We ran r2SCAN+rVV10 on C2H2B3N3 in R3m and found that its net spin moment is 0.0 μ_B/atom.
When Cs2CuSbSe4 in Fddd is calculated with DFT-r2SCAN, the crystallographic density Dx is 4.44 g/cm³, the decomposition energy ΔEd (compound minus competing phases) is 74 meV atom⁻¹ and the cohesive energy (E_coh) is 2.97 eV/atom.
When Tl2AgAl3Si3O12 in Cc (temperature: 300) is calculated with DFT-r2SCAN, the largest principal value of the lattice thermal conductivity tensor at 300 K calculated with the r²SCAN functional is 1.15 W/(m K), the lattice contribution to the thermal conductivity at 300 K (directional average, single isotope per element, r2SCAN + BTE) is 1.09 W/(m K), the τ_4ph⁻¹/τ_tot⁻¹ for heat-carrying modes (r2SCAN-BTE, T = 300 K) is 22.2 %, the phonon mean free path at which the normalized cumulative κL reaches 0.5 (BTE with r2SCAN, T = 300 K) is 2.2 nm, the r2SCAN-BTE κl ∥ a at 300 K is 1.02 W/(m K) and the b-axis κl at T = 300 K obtained by solving the BTE with the r²SCAN functional is 1.09 W/(m K).
We ran DFT-r2SCAN on the (221) facet of LiCd3 in Pm-3m and found that its vacuum work function is 3.9 eV.
We ran r2SCAN+rVV10 on the (110) surface of chalcopyrite ZnSiAs2 in I-42d and found that its γ_surf is 0.9 J/m².
We ran DFT-r2SCAN on BaLa4Si3O13 in P6_3 and found that its high-frequency dielectric constant ε∞ (r2SCAN) is 3.53.
When Nb8V in I4/mmm is calculated with DFT-r2SCAN, the mean atomic volume is 18 Å3/atom.
We ran DFT-r2SCAN on the (001) facet of Hf4Si3AsTe4 in P2_1/m and found that its vacuum work function is 4.7 eV.
We ran DFT-r2SCAN on MnFeAl2 in I4/mmm and found that its bulk modulus K is 119 GPa.
When Ba3Sr3Au4Al4O10 in R3 is calculated with DFT-r2SCAN, the crystallographic density Dx is 6.38 g/cm³ and the cohesive energy (E_coh) is 5.38 eV/atom.
We ran DFT-HSE06 on α-strontium bromide and found that its calculated minimum vertical gap between the valence and conduction bands is 5.54 eV.
When SrZn(CN2)2 in I4_1/acd is calculated with r2SCANh, the calculated bandgap energy is 4.9 eV.
We ran r2SCAN+rVV10 on Cu2Au2TiS4 in P4_2/mcm and found that its calculated bandgap energy is 1.3 eV.
We ran rev-vdW-DF2 on BeTa4Te4 in Pbam and found that its mean atomic volume is 25 Å3/atom.
When ZnBe3Se4 in P-4m2 is calculated with r2SCAN+rVV10, the shear elastic modulus is 48 GPa and the elastic modulus is 119 GPa.
When SrCa4Ir in C2/c is calculated with a learned potential, on a structure that the potential relaxed and DFT didn't, the volume of the MLFF-optimized structure without DFT optimization is 38.42 Å3/atom, the MLIP formation energy (MLIP-relaxed structure, no DFT relaxation) is -0.045 eV/atom and the MLP-predicted formation energy with respect to competing phases for a structure relaxed by the MLP only, without DFT is 101 meV atom⁻¹.
We ran r2SCAN+rVV10 on NaWO2N in C2/c and found that its bulk modulus K is 37 GPa.
When LaTaO4 (lanthanum tantalate) in Cmc2_1 is calculated with DFT-HSE06, the calculated bandgap energy is 5.0 eV.
When YSc2O4 in Cmcm is calculated with DFT-r2SCAN, the crystallographic density Dx is 4.86 g/cm³, the decomposition energy ΔEd (compound minus competing phases) is 32 meV atom⁻¹, the cohesive energy (E_coh) is 7.01 eV/atom and the Fermi-level density of states is 0.14 per eV per atom.
When Te3SeO8 in P-1 is calculated with r2SCAN+D4, the crystallographic density Dx is 5.55 g/cm³ and the decomposition energy ΔEd (compound minus competing phases) is -5 meV atom⁻¹.
When RbAuAl2Te4 in C2/c is calculated with DFT-r2SCAN, the formation enthalpy is -0.6 eV/atom.
We ran r2SCAN+rVV10 on InSbS3 in R3m and found that its crystallographic density Dx is 4.74 g/cm³, its decomposition energy ΔEd (compound minus competing phases) is 53 meV atom⁻¹ and its cohesive energy (E_coh) is 3.44 eV/atom.
When the (001) facet of ScSbO3 in Pnma is calculated with DFT-r2SCAN, the γ_surf is 0.2 J/m².
We ran DFT-PBEsol on Tm2B5C in Pmc2_1 and found that its crystallographic density Dx is 7.99 g/cm³, its decomposition energy ΔEd (compound minus competing phases) is 85 meV atom⁻¹ and its Fermi-level density of states is 0.25 per eV per atom.
When La3Ga5O12 (lanthanum gallium garnet) in Ia-3d is calculated with DFT-r2SCAN, the net spin moment is 0.0 μ_B/atom.
We ran DFT-r2SCAN on CrB4 (chromium tetraboride) in Immm and found that its mean atomic volume is 7 Å3/atom. Measurements on CrB4 (Immm) find a volume of 7.48 Å³/atom (293 K, diffraction).
We ran DFT-HSE06 on NO2F in Aea2 and found that its calculated minimum vertical gap between the valence and conduction bands is 6.86 eV.
When Y3NiRh2 in P-3m1 is calculated with DFT-r2SCAN, the net spin moment is 0.0 μ_B/atom.
When the (102) facet of Li5Te4I in I4/mmm is calculated with r2SCAN+rVV10 (remark: perhaps lowered by a distortion), the γ_surf is 0.1 J/m².
When ZnFeO2 in Fdd2 is calculated with r2SCAN+U, the mean atomic volume is 12 Å3/atom.
When the (11-23) surface of BaCa2SbN in P63/mmc is calculated with DFT-r2SCAN (remark: may be polar), the γ_surf is 0.8 J/m².
We ran DFT-r2SCAN on Ta5Nb4Ni28 in C2/m and found that its shear elastic modulus is 98 GPa and its elastic modulus is 258 GPa.